Simulation summary

wurtzite silicon carbide
functional: PBEsol
cell volume per atom: 10.3 A^3/atom
measured: volume 10.34 Å³/atom (diffraction)

CoPt3Ni2Si3 (space group P3m1)
functional: PBE
E_f: -0.27 eV per atom

L12 PdAu3
functional: RPBE
theoretical electronic band gap: 0.00 eV

CdHgZnTe3 (space group Imm2)
functional: Stillinger-Weber (force field)
Voigt–Reuss–Hill shear modulus: 17.78 GPa
VRH-averaged elastic modulus E: 47.23 GPa

ordered Ge0.25Si0.75 (space group R3m)
functional: PBEsol
orientationally averaged effective hole mass (harmonic average): 0.182 m0

Ag2InGaTe4 (space group Fmm2)
functional: LDA
cell volume per atom: 30.5 A^3/atom

K3RbNa4S4 (space group P-43m)
functional: PBE
remark: doubtful: it includes the strain energy of another functional's geometry
E_f: -0.98 eV per atom

bismuth(III) sulfide, 2D form
functional: LAK
electron affinity: 5.16 eV

wurtzite indium(III) antimonide, +1.2% biaxial strain in the (11-20) plane
functional: PET-OMAD-S+D3(BJ) (machine-learned potential)
ΔE vs. the undeformed cell: 2.105 meV per atom
avg. in-plane stress (+ = tension): 0.881 GPa

MnFe2PdNi2 (space group Cm)
functional: SevenNet-l3i5 (machine-learned potential)
Voigt–Reuss–Hill shear modulus: 44.01 GPa
VRH-averaged elastic modulus E: 119.7 GPa
νH: 0.360
aggregate compressional wave velocity VP: 4.831 km s⁻¹
shear sound speed (polycrystalline): 2.261 km s⁻¹
Debye characteristic temperature from elastic data: 326.1 K

ordered Mg0.5Zn0.5O (space group P3m1)
functional: GW (G0W0@PBE)
theoretical direct band gap: 3.414 eV
measured: Mg0.5Zn0.5O (alloy, P63mc): band gap 4.5 eV (film)

Mg3HfSn2O9 (space group P4/mmm)
functional: mBJ
orientationally averaged effective hole mass (harmonic average): 1.808 m0